DFT results

RhGe (space group #62) was studied in BEEF-vdW, with its ensemble's spread, where its formation energy equals -0.5 eV/atom. As measured, it has a formation enthalpy of -110 kJ/mol (by direct synthesis calorimetry).